Compound & Symmetry & Case & Theory & Remark & Result & experiment \\
\hline
C10H12N2Te4 & P-1, no. 2 & - & rVV10 & - & hole mass (harmonic mean over directions) 1.280 m_e & - \\
Ni6Ta7 & R-3m, no. 166 & - & MACE-MPA-0 (machine-learned potential) & - & energy of formation -0.27 eV per atom & - \\
CuMnO2 & P-1 & +2% uniaxial strain along [100] & vdW-DF2 & - & hole mass (harmonic mean over directions) 1.857 m_e; largest spin moment on one atom 3.502 μB & unstrained CuMnO2 (triclinic low-temperature crednerite (C-1 setting), P-1): ordered moment 3.03 μB (for Mn, 4 K, neutron powder diffraction) \\
Ti2MnCoSb2 & R3m & - & GGA-PBEsol & - & volume 17.1 Å³ per atom & - \\
CuPt-ordered AsGa2P & - & at 1 GPa & HSE06@PBE & - & computed band gap 1.86 eV & AsGa2P (alloy, F-43m) at ambient pressure: band gap 2.0 eV (300 K) \\
Ga2O6Sr3 & I4/mmm, no. 139 & - & vdW-DF & - & volume 14.7 Å³ per atom & - \\
CO2 & P42/mnm & at 6 GPa & HSE06+D3 & - & mean electron mass 0.78 electron masses & - \\
Ca6MoWO12 & R-3 & +1% uniaxial strain along [11-20] & r²SCAN & doubtful & mean electron mass 4.50 electron masses & - \\
CoSi2 (cobalt disilicide) & Pnnm, no. 58 & - & revTPSS & doubtful: it includes the strain energy of another functional's geometry & energy of formation -0.29 eV per atom & CoSi2 (Fm-3m): formation enthalpy -103 kJ/mol \\
Ag12AuIn3 & P4/mmm, no. 123 & - & GGA-PBEsol & - & energy of formation -0.06 eV per atom & - \\
CsF6HgSc & P312, no. 149 & - & OFR2 & - & mean electron mass 0.88 electron masses & - \\
Fe2Rh8Zn2SnPb3 & I4/mmm & -1.6% uniaxial strain along [001] & HSE & - & computed band gap 0.00 eV & - \\
AlGa7Te8 & P3m1, no. 156 & - & HSE06+D3(BJ) & - & computed smallest direct gap 1.514 eV & - \\
HfZr2Cu & P4/mmm & - & DFT-LDA & - & bulk modulus 130 GPa & - \\
TlLiHgTe2 & I-4m2 & - & LC-ωPBE & - & computed smallest direct gap 5.742 eV & - \\
Sr2NiPd & P63/mmc & - & r²SCAN & - & density 4.527 g/cm³; mean distance to the nearest neighbour 2.811 Å; lattice constant a 4.258 Å; mean distance from the Pd site to its 3 nearest neighbours 2.458 Å & - \\